Computed values

compound & symmetry & case & functional & remark & result & experimental value \\
\hline
α-Ti & P6_3/mmc & - & PBEsol & - & density of states within about 0.4 eV of the Fermi energy 1.299 states/eV per atom; Drude plasma energy ħω_p averaged over directions 3.947 eV; free-carrier plasma energy in the ab plane 3.917 eV; free-carrier plasma energy in the c direction 4.006 eV; direction-averaged ρλ 11.35 10⁻¹⁶ Ω m²; product of resistivity and electron mean free path in the ab plane 12.31 10⁻¹⁶ Ω m² & plasma energy = 2.52 eV (Drude fit by eye to infrared optical constants) \\
cubic perovskite CsTaO3 & - & - & PBEsol+SOC & - & computed minimum direct energy gap 1.512 eV & - \\
rhombohedral perovskite KNbO3 & - & - & r2SCAN & without LO-TO splitting & top zone-centre optical mode 591 cm^-1 & highest zone-centre phonon = 600 cm⁻¹ (A1(TO) frequency) \\
Lu2BiSbO8 & C2 & - & BLYP & - & computed E_gap 1.11 eV & - \\
InO & I4/mmm & (001) plane strained biaxially by +2%, remaining dimensions unchanged & PBEsol & - & strain energy 8.967 meV atom⁻¹; mean in-plane stress (negative in compression) 3.950 GPa & - \\
Sn3Pb3S2Se4 & C2 & +1% isotropic strain within the (010) plane & HSE06 & - & computed minimum direct energy gap 0.370 eV & - \\
BiSF & P63mc & - & optPBE-vdW & - & average volume per atom 22.3 A^3/atom & - \\
CaMn2As2 & P-3m1 & - & SCAN & not the ground state; doubtful: it includes the strain energy of another functional's geometry & E_form -0.73 eV/atom & - \\
CdAl4As4Te & R3m & - & PET-OMAD-S (machine-learned potential) & without LO-TO splitting & top zone-centre optical mode 359 cm^-1 & - \\
Rh4IrAl5 & P4/mmm & - & LDA & - & computed E_gap 0.00 eV & - \\
YPdAlSi2 & I-4m2 & - & r2SCAN+rVV10 & - & E_form -0.77 eV/atom & - \\
Ca2AuSb & I4/mmm & - & r2SCAN & - & average volume per atom 26.3 A^3/atom & - \\
In5As2Sb3 & R3m & - & PBEsol & - & average volume per atom 32.0 A^3/atom & - \\
CaB2S4 & Cccm & - & PBEsol & doubtful & orientationally averaged effective hole mass (harmonic average) 0.608 mₑ & - \\
Y6C2NO3 & C2/m & pressure: 2 GPa & HSE06 & - & computed E_gap 0.00 eV & - \\
CsK2OCl & P4/mbm & - & DSH & - & computed minimum direct energy gap 3.972 eV & - \\
MgCdZnS3 & Cm & - & MS0 & - & orientationally averaged effective hole mass (harmonic average) 0.547 mₑ & - \\
B20 NiSi & P2_13 & -1.2% uniaxial deformation along [111] & r2SCAN & - & density of states within about 0.2 eV of the Fermi energy 0.308 states/eV per atom; strain energy 1.094 meV atom⁻¹; uniaxial stress σ (positive in tension) -2.408 GPa & - \\
Y2Pd4AlGa3 & Amm2 & - & HSEsol & - & density of states within about 0.2 eV of the Fermi energy 0.508 states/eV per atom & - \\
SrSi2-type BaSi2 & - & under uniaxial strain of +1.5% in the [001] direction, other dimensions fixed & r2SCAN & without LO-TO splitting & top zone-centre optical mode 342 cm^-1 & BaSi2 (orthorhombic, Pnma): highest zone-centre phonon = 486 cm⁻¹ (film, Raman microscopy) \\
Mg2Zn2SeS3 & C2 & - & PET-OMat-S (machine-learned potential) & - & E_form -1.07 eV/atom & - \\
ordered Sn0.5Ge0.25Si0.25 & Pmm2 & -1.5% uniaxial deformation along [010] & GFN1-xTB (tight binding) & - & average volume per atom 27.5 A^3/atom & - \\
CaPb3F8 & Pm-3m & - & rSCAN & doubtful & orientationally averaged effective hole mass (harmonic average) 2.461 mₑ & - \\
RhMg & R-3m & - & PET-OMAD-S (machine-learned potential) & - & bulk modulus 122 GPa & - \\